Fe, (001)-cut slab, about 10 Å thick, with manganese in place of the outermost iron
functional: GGA-PBE
theoretical band gap: 0.00 eV

ThCu₂Ge₂ (I4/mmm), (100) surface, 6.2 Å thick film
functional: GGA-PBEsol
theoretical band gap: 0.00 eV

CsI, (001)-cut slab, about 12 Å thick, with potassium in place of the outermost cesium
functional: r²SCAN
theoretical band gap: 4.19 eV

ordered Mg₀.₅Zn₀.₅O (R3m), (112̄0) surface, 6.5 Å thick film
functional: HSEsol
theoretical band gap: 3.56 eV
observed: Mg0.5Zn0.5O (alloy): band gap 4.5 eV (film, metastable solid solution)

HfSi2N4 (I-42d)
functional: mBJ
theoretical band gap: 4.12 eV

HfZrO4 (P21), (100) surface, 10.1 Å film
functional: LAK
theoretical band gap: 3.85 eV

ordered Ga₀.₂Al₀.₈As₀.₆Sb₀.₄ (R3m), (112̄0) surface, 4.2 Å thick film
functional: HSE06
theoretical band gap: 2.38 eV

In₂GaAl₃Sb₂As₄ (Cm)
functional: GGA-PBEsol
theoretical band gap: 0.49 eV

NbMo₂ (P3̄m1), (101̄0) surface, 13.1 Å thick film
functional: GGA-PBEsol
theoretical band gap: 0.00 eV

NiS₂ (Pnma), (001) surface, 8.3 Å thick film
functional: GGA-PBE
theoretical band gap: 0.00 eV
observed: bulk NiS2 (cubic pyrite, Pa-3): band gap 0.3 eV (300 K, optical studies)

CoCuSn2 (P-3m1), (11-20) surface, 6.0 Å film
functional: GGA-PBEsol
theoretical band gap: 0.00 eV

Rb3TaO8 (I-42m)
functional: GGA-PBEsol
theoretical band gap: 3.17 eV

corundum-type In₂O₃ (R3̄c), (0001) surface, 9.7 Å thick film
functional: HSE06
theoretical band gap: 2.88 eV
observed: bulk In2O3 (corundum type, R-3c): band gap 3.0 eV (approximate)

alpha-PbF₂ (Pnma), (001) surface, 11.5 Å thick film
functional: HSE06@PBE
theoretical band gap: 5.63 eV
observed: bulk PbF2 (cubic, Fm-3m): band gap 5.0 eV

TiNiGeSi (Pmn2₁)
functional: GGA-PBE
theoretical band gap: 0.00 eV

Al₂Cu, (100)-cut slab, about 13 Å thick, with iridium in place of the outermost copper
functional: LDA
theoretical band gap: 0.00 eV